Q: What does PET-MAD-S 1.6 (machine-learned potential) give for HfZrN2 [P4/mmm]?
A: The lowest optical phonon at the zone centre (negative if imaginary) is 147.4 cm⁻¹.

Q: What does optB88-vdW give for Pb2Rh [I4/mcm]?
A: The volume is 24.1 Å³ per atom.
As measured, it has a volume of 21.64 Å³/atom (diffraction).

Q: What does PBE+D3 give for Cu2O [Pn-3m] (+3% uniaxial strain along [111])?
A: The energy relative to the unstrained cell is 0.000 meV/atom.

Q: What does PBE give for the chromium zirconium hafnium nitride CrZrHfN3 [P3m1, #156]?
A: The density of states within about 0.4 eV of the Fermi level is 0.277 states/eV per atom and the largest spin moment on one atom is 2.268 μB.